Computed values

| Compound | Space group | System | Functional | Remark | Result | experiment |
|---|---|---|---|---|---|---|
| AcAgPo2 | R-3m | - | r²SCAN+rVV10 | - | shear modulus of elasticity 13 GPa; E-modulus 35 GPa | - |
| CrV3O6 | P1 | - | r²SCAN+U | the magnetic order is undecided | highest magnetic moment on any atom 2.38 μ_B; magnetization 0.00 T | - |
| MnFeScRhO6 | P3m1 | - | r²SCAN+U | - | highest magnetic moment on any atom 3.78 μ_B; magnetization 0.00 T; lowest energy among non-FM spin configurations, referenced to FM -134 meV per magnetic atom | - |
| BiMnO(BO3) | Pnma | (102) surface | r²SCAN+U | - | surface energy per unit area 0.7 J m⁻² | - |
| beryllium silicon nitride | R32 | - | HSE06 | - | net magnetic moment μ 0.0 μB/atom | - |
| α-PbO2-type zinc difluoride | - | - | r²SCAN+rVV10 | - | V/N 11 Å³/atom | ZnF2 (P42/mnm): volume 11.56 Å³/atom (diffraction) |
| BaSiN2 | Cmce | - | r²SCAN | - | heat of formation -1.4 eV/atom | - |
| Th5Pt4Cd | P4/mbm | - | r²SCAN | - | heat of formation -1.0 eV/atom | - |
| ordered In0.5Ga0.5Sb2 | Cm | - | r²SCAN+rVV10 | - | net magnetic moment μ 0.0 μB/atom | - |
| Ca2FeGaO5 | Ima2 | - | r²SCAN | - | highest magnetic moment on any atom 3.76 μ_B; magnetization 0.00 T; lowest energy among non-FM spin configurations, referenced to FM -227 meV per magnetic atom | - |
| Rb2B4O7 | P-1 | - | HSE06 | - | theoretical direct band gap 6.41 eV | - |
| BeCN2 | Pc | - | r²SCAN | - | theoretical electronic band gap 2.1 eV | - |
| strontium dicarbide | R-3m | - | r²SCAN | - | theoretical density 3.74 g cm⁻³; atomisation energy per atom 5.42 eV/atom; DOS(E_F) 0.372 per eV per atom | SrC2 (tetragonal, I4/mmm): density 3.2 g/cm³ |
| arsenic(III) selenide | C2/m | (100) face | r²SCAN+D4 | - | surface energy per unit area 0.2 J m⁻² | - |
| CdTi2Se4 | Fd-3m | - | r²SCAN | - | highest magnetic moment on any atom 0.87 μ_B; magnetization 0.14 T; absolute DOS spin polarization at E_F 100 %; lowest energy among non-FM spin configurations, referenced to FM 14 meV per magnetic atom | - |
| Mg2Ti(CN2)N2 | P2/c | - | r²SCAN+rVV10 | - | V/N 10 Å³/atom | - |
| GeIrF8 | P3_121 | - | r²SCAN+rVV10 | - | V/N 12 Å³/atom | - |
| ordered BeTe0.75Se0.25 | P-4m2 | - | r²SCAN | - | heat of formation -0.6 eV/atom | - |
| SrLa2CuO5 | P4/mmm | - | r²SCAN | - | net magnetic moment μ 0.0 μB/atom | - |
| AuAl2TiS5 | Pc | - | r²SCAN+rVV10 | - | theoretical density 4.40 g cm⁻³; formation energy with respect to competing phases 44 meV atom⁻¹ | - |
| Zr2W3Mn | P6_3/mmc | - | r²SCAN | - | V/N 18 Å³/atom | - |
| Mn5OsIrGa | Pmm2 | - | r²SCAN | - | highest magnetic moment on any atom 3.74 μ_B; magnetization 0.39 T; absolute DOS spin polarization at E_F 34 % | - |
| cadmium cyanamide | R-3m | - | HSE06 | - | theoretical electronic band gap 3.6 eV | - |
| SrBiNbO5 | Pnma | - | r²SCAN | - | V/N 14 Å³/atom | - |
| Cu4MgO3 | Pmm2 | - | r²SCAN | - | theoretical electronic band gap 0.0 eV | - |
| technetium dioxide | P4_2/mnm | (111) face | r²SCAN | - | electron work function 5.2 eV | - |
| MgZr2O2N2 | F-43m | (110) face | r²SCAN | - | surface energy per unit area 1.4 J m⁻² | - |
| Au2MoO4 | P4_2/mcm | - | r²SCAN | - | V/N 16 Å³/atom | - |
| Ru3Se5F2 | P2_1 | - | r²SCAN+rVV10 | - | theoretical density 7.36 g cm⁻³; formation energy with respect to competing phases 41 meV atom⁻¹; atomisation energy per atom 4.39 eV/atom | - |
| LiCaCuGeSe4 | I-4 | - | r²SCAN | - | compression modulus 29 GPa | - |
| VFe2Ir | F-43m | - | r²SCAN | - | theoretical density 11.44 g cm⁻³; formation energy with respect to competing phases 65 meV atom⁻¹; atomisation energy per atom 5.53 eV/atom; DOS(E_F) 0.71 per eV per atom | - |
| ordered Ga0.5Al1.5O3 | R32 | - | r²SCAN | - | net magnetic moment μ 0.0 μB/atom | - |